DFT results

Task: estimate the HSE06 result for Li2PdTeO6 [R3].
Answer: calculated widest gap near the Fermi level 3.691 eV and calculated gap between filled and empty levels 3.691 eV

Q: What does PBEsol give for Na_Pb (next to 1 S and 5 Te) in Pb₆STe₅ [P1̄, no. 2] (1 in 12) (remark: doubtful)?
A: The substitution energy is -0.5 eV.

Task: estimate the HISS result for the Sc₂RuGeSi(010) surface [C2/m, no. 12] (8.1 Å film).
Answer: work function 4.1 eV

Task: estimate the LDA result for the NaCl-type lithium iodide(110) surface (6.3 Å film) (remark: doubtful: it includes the strain energy of another functional's geometry).
Answer: surface energy 0.3 J/m2

Q: What does r2SCAN give for the (10-10) surface of NiGaF6 [R-3] (5.6 Å film)?
A: The ionization energy is 9.7 eV.

Q: What does r2SCAN give for As substituting for P (next to 2 Al, 1 Ga and 1 P) in GaAlP2 [C2/m] (1 in 16)?
A: The substitution energy is 0.3 eV.

Task: estimate the vdW-DF-cx result for the TaIr₅(010) surface [Cmmm, no. 65] (5.8 Å film).
Answer: work function 5.2 eV

Q: What does HSE06 give for a neutral O interstitial in Ti3SiN2 [P63/mmc] (48-atom cell, from the pure elements) (remark: doubtful: it includes the strain energy of another functional's geometry)?
A: The formation energy is -2.2 eV.

Q: What does r2SCAN give for Br substituting for Se in Cd2Hg2SeTe3 [Pm] (16.7% Br)?
A: The lattice constant a is 7.902 Å, the lattice constant b is 4.631 Å, the lattice constant c is 7.973 Å, the mean distance from the doped site to its 4 nearest neighbours is 3.138 Å and the change in volume per atom is 1.554 %.

Q: What does HSE06 give for OsRu₂Pd₄ [C2/m, no. 12]?
A: The volume is 14 Å³/atom.

Q: What does r2SCAN give for the (110) surface of Mg3Au4Zn [P4/mmm] (11.5 Å film)?
A: The surface energy is 0.9 J/m2.

Task: estimate the r2SCAN result for the Zr₄PtZn(100) surface [C2/m, no. 12] (10.9 Å film) (remark: doubtful: it includes the strain energy of another functional's geometry).
Answer: surface energy 2.1 J/m2

Task: estimate the PBEsol result for Sn_Si (next to 5 Si, 1 Ta and 4 W) in TaW₂Mo₂Si₁₀ [I4/mmm, no. 139] (10% Sn).
Answer: density of states within about 0.4 eV of the Fermi level 0.207 states/eV per atom

Task: estimate the r2SCAN result for the MgCd₄O₅(110) surface [I4/mmm, no. 139] (4.6 Å film).
Answer: ionization energy 4.8 eV

Task: estimate the PBEsol result for Sb_Ge in ScZnGe [P6₃/mmc, no. 194] (1 in 12).
Answer: density of states within about 0.4 eV of the Fermi level 0.275 states/eV per atom

Task: estimate the r2SCAN result for Sc_Hf (site 2 of 4) in Hf₇C₃ [R3̄m, no. 166] (1 in 28).
Answer: density of states within about 0.4 eV of the Fermi level 0.543 states/eV per atom

Q: What does HISS+SOC give for the (001) surface of La2CrO6 [C2/c] (16.0 Å film)?
A: The calculated smallest direct gap is 3.808 eV.
In experiments on bulk La2CrO6 (C2/c), the band gap is 2.39 eV (powder, diffuse reflectance absorption edge).

Q: What does PBEsol give for the SnSb₃(0001) surface [R3̄m, no. 166] (11.0 Å film)?
A: The surface energy is 0.4 J/m2.

Task: estimate the PBEsol result for Pt₅Pd₃ [P4/mmm, no. 123].
Answer: volume 15 Å³/atom

Q: What does r²SCAN+D3(BJ) give for neutral Va_Mg in MgAuSb [I4̄m2, no. 119] (under -2% of biaxial strain in the (001) plane, 24-atom cell, from the pure elements) (remark: doubtful: it includes the strain energy of another functional's geometry)?
A: The formation energy is 0.9 eV.

Task: estimate the LDA result for the silver aluminate(110) surface [I4̄2d, no. 122] (7.0 Å film) (remark: doubtful: it includes the strain energy of another functional's geometry).
Answer: surface energy 1.6 J/m2

Task: estimate the HSE06 result for the ZrW₄Mo₅(101) surface [P4/mmm, no. 123] (6.2 Å film).
Answer: work function 3.8 eV

Q: What does HSE06 give for La_Y (8-fold site) in Y₅Ge₃O [P6₃/mcm, no. 193] (1 in 20)?
A: The density of states within about 0.4 eV of the Fermi level is 0.323 states/eV per atom.

Q: What does r2SCAN give for Fe substituting for Au in A15 Ta3Au [Pm-3n] (1 in 8)?
A: The density of states within about 0.4 eV of the Fermi level is 1.013 states/eV per atom.